First-principles data

- antimony arsenide (space group R3m): DFT-PBEsol volume 25 Å^3/atom; vs expt.: SbAs (R-3m): volume = 25.35 Å³/atom (diffraction)
- Ba3B6Sn2O16 (space group P-1): MACE-MPA-0 (machine-learned potential) volume 13 Å^3/atom